First-principles data

MnCl₂·H₂O (Pnma, no. 62)
functional: r2SCAN+U+rVV10 shifted to the HSE06 gap
long-wavelength index of refraction: 1.71
ε∞: 2.92
refractive index n (λ = 589 nm): 1.73
optical anisotropy Δn in the long-wavelength limit: 0.021
Δn at 589 nm: 0.022
constringence: 45

Pb₄SnSe₅ (R3̄m, no. 166)
functional: r2SCAN+rVV10 shifted to the HSE06 gap
long-wavelength index of refraction: 4.42
ε∞: 19.5
refractive index n (λ = 589 nm): 5.52
optical anisotropy Δn in the long-wavelength limit: 0.001
Δn at 589 nm: 0.025
photon energy hν at the 1 per micron onset of direct absorption: 0.64 eV
experiment: Pb0.8Sn0.2Se (alloy, Fm-3m): electronic permittivity 24.3 (film, 300 K, infrared reflectance)

Na₂BaNpF₈ (I4̄m2, no. 119)
functional: r2SCAN shifted to the HSE06 gap
long-wavelength index of refraction: 1.48
ε∞: 2.20
refractive index n (λ = 589 nm): 1.49
optical anisotropy Δn in the long-wavelength limit: 0.007
Δn at 589 nm: 0.007
constringence: 81

BaCu₂O₄ (I4₁/a, no. 88)
functional: r2SCAN shifted to the HSE06 gap
long-wavelength index of refraction: 2.56
ε∞: 6.55
refractive index n (λ = 589 nm): 3.08
optical anisotropy Δn in the long-wavelength limit: 0.554
Δn at 589 nm: 0.851
photon energy hν at the 1 per micron onset of direct absorption: 2.25 eV

Na2LiAlAs2 (Cmce)
functional: r2SCAN shifted to the HSE06 gap
long-wavelength index of refraction: 2.70
ε∞: 7.29
refractive index n (λ = 589 nm): 3.09
optical anisotropy Δn in the long-wavelength limit: 0.104
Δn at 589 nm: 0.238
photon energy hν at the 1 per micron onset of direct absorption: 2.15 eV

ordered Mg₀.₁₂₅Cd₀.₈₇₅Te (F4̄3m, no. 216)
functional: r2SCAN shifted to the HSE06 gap+SOC
long-wavelength index of refraction: 2.63
ε∞: 6.90
refractive index n (λ = 589 nm): 2.92
photon energy hν at the 1 per micron onset of direct absorption: 1.57 eV
calculated absorption edge offset above Eg: 0.07 eV
photon energy hν at the 10 per micron onset of direct absorption: 2.81 eV

BiMg₂GaO₆ (R3, no. 146)
functional: r2SCAN shifted to the HSE06 gap
long-wavelength index of refraction: 2.09
ε∞: 4.37
refractive index n (λ = 589 nm): 2.20
optical anisotropy Δn in the long-wavelength limit: 0.026
Δn at 589 nm: 0.018
constringence: 10

C₈H₅F₆NO₄S₂ (Fdd2, no. 43)
functional: r2SCAN+rVV10 shifted to the HSE06 gap
long-wavelength index of refraction: 1.64
ε∞: 2.67
refractive index n (λ = 589 nm): 1.66
optical anisotropy Δn in the long-wavelength limit: 0.165
Δn at 589 nm: 0.183
constringence: 34

Sr3In2As4 (Pnnm)
functional: r2SCAN+rVV10 shifted to the HSE06 gap
long-wavelength index of refraction: 3.14
ε∞: 9.83
refractive index n (λ = 589 nm): 3.58
optical anisotropy Δn in the long-wavelength limit: 0.123
Δn at 589 nm: 0.474
photon energy hν at the 1 per micron onset of direct absorption: 0.90 eV

MgAu₂HF₁₁ (P2₁/c, no. 14)
functional: r2SCAN+rVV10 shifted to the HSE06 gap
long-wavelength index of refraction: 1.65
ε∞: 2.73
refractive index n (λ = 589 nm): 1.69
optical anisotropy Δn in the long-wavelength limit: 0.045
Δn at 589 nm: 0.045
constringence: 26

Al₃Cm₃Si₃O₁₂N₂ (C2, no. 5)
functional: r2SCAN shifted to the HSE06 gap
long-wavelength index of refraction: 1.89
ε∞: 3.57
refractive index n (λ = 589 nm): 1.91
optical anisotropy Δn in the long-wavelength limit: 0.020
Δn at 589 nm: 0.022
constringence: 51

KPd2O3 (R-3m)
functional: r2SCAN shifted to the HSE06 gap
long-wavelength index of refraction: 2.28
ε∞: 5.20
refractive index n (λ = 589 nm): 2.58
optical anisotropy Δn in the long-wavelength limit: 0.465
Δn at 589 nm: 0.734
photon energy hν at the 1 per micron onset of direct absorption: 2.11 eV

CsTl2LaF6 (R3)
functional: r2SCAN shifted to the HSE06 gap
long-wavelength index of refraction: 1.65
ε∞: 2.71
refractive index n (λ = 589 nm): 1.67
optical anisotropy Δn in the long-wavelength limit: 0.008
Δn at 589 nm: 0.010
constringence: 36

KRhPbH₆ (F4̄3m, no. 216)
functional: r2SCAN shifted to the HSE06 gap+SOC
long-wavelength index of refraction: 2.33
ε∞: 5.43
refractive index n (λ = 589 nm): 2.49
constringence: 10
photon energy hν at the 1 per micron onset of direct absorption: 2.97 eV
calculated absorption edge offset above Eg: 0.41 eV

Ba2La2MnW2O12 (R-3m)
functional: r2SCAN+U shifted to the HSE06 gap
long-wavelength index of refraction: 2.20
ε∞: 4.85
refractive index n (λ = 589 nm): 2.32
optical anisotropy Δn in the long-wavelength limit: 0.085
Δn at 589 nm: 0.137
photon energy hν at the 1 per micron onset of direct absorption: 2.62 eV

ordered LaI₁.₅Cl₁.₅ (P6̄, no. 174)
functional: r2SCAN+rVV10 shifted to the HSE06 gap
long-wavelength index of refraction: 2.13
ε∞: 4.55
refractive index n (λ = 589 nm): 2.21
optical anisotropy Δn in the long-wavelength limit: 0.016
Δn at 589 nm: 0.016
constringence: 20

FrRhH4 (C2/c)
functional: r2SCAN shifted to the HSE06 gap
long-wavelength index of refraction: 2.05
ε∞: 4.21
refractive index n (λ = 589 nm): 2.39
optical anisotropy Δn in the long-wavelength limit: 0.530
Δn at 589 nm: 1.196
photon energy hν at the 1 per micron onset of direct absorption: 2.22 eV

SrCoP₂O₇ (P2₁/c, no. 14)
functional: r2SCAN+U shifted to the HSE06 gap
long-wavelength index of refraction: 1.65
ε∞: 2.73
refractive index n (λ = 589 nm): 1.67
optical anisotropy Δn in the long-wavelength limit: 0.012
Δn at 589 nm: 0.012
constringence: 69

MnSe₃O₉ (Cc, no. 9)
functional: r2SCAN+U shifted to the HSE06 gap
long-wavelength index of refraction: 1.81
ε∞: 3.28
refractive index n (λ = 589 nm): 1.86
optical anisotropy Δn in the long-wavelength limit: 0.050
Δn at 589 nm: 0.060
constringence: 21

NdDyCr₂O₈ (F222, no. 22)
functional: r2SCAN+U shifted to the HSE06 gap
long-wavelength index of refraction: 2.14
ε∞: 4.57
refractive index n (λ = 589 nm): 2.47
optical anisotropy Δn in the long-wavelength limit: 0.184
Δn at 589 nm: 0.211
photon energy hν at the 1 per micron onset of direct absorption: 2.29 eV

K3Ce3PuO8 (R-3m)
functional: r2SCAN+U shifted to the HSE06 gap
long-wavelength index of refraction: 1.87
ε∞: 3.49
refractive index n (λ = 589 nm): 2.40
optical anisotropy Δn in the long-wavelength limit: 0.238
Δn at 589 nm: 1.315
photon energy hν at the 1 per micron onset of direct absorption: 1.97 eV

K3Hg2Cl7 (I4/mmm)
functional: r2SCAN+rVV10 shifted to the HSE06 gap
long-wavelength index of refraction: 1.82
ε∞: 3.32
refractive index n (λ = 589 nm): 1.90
optical anisotropy Δn in the long-wavelength limit: 0.001
Δn at 589 nm: 0.005
photon energy hν at the 1 per micron onset of direct absorption: 3.07 eV

Rb₄AgAuAs₂ (C2/m, no. 12)
functional: r2SCAN+rVV10 shifted to the HSE06 gap
long-wavelength index of refraction: 2.57
ε∞: 6.62
refractive index n (λ = 589 nm): 3.21
optical anisotropy Δn in the long-wavelength limit: 0.522
Δn at 589 nm: 0.970
photon energy hν at the 1 per micron onset of direct absorption: 2.17 eV

Tl₂PbSiTe₄ (I4̄2m, no. 121)
functional: r2SCAN+rVV10 shifted to the HSE06 gap
long-wavelength index of refraction: 3.44
ε∞: 11.9
refractive index n (λ = 589 nm): 4.59
optical anisotropy Δn in the long-wavelength limit: 0.319
Δn at 589 nm: 1.010
photon energy hν at the 1 per micron onset of direct absorption: 1.41 eV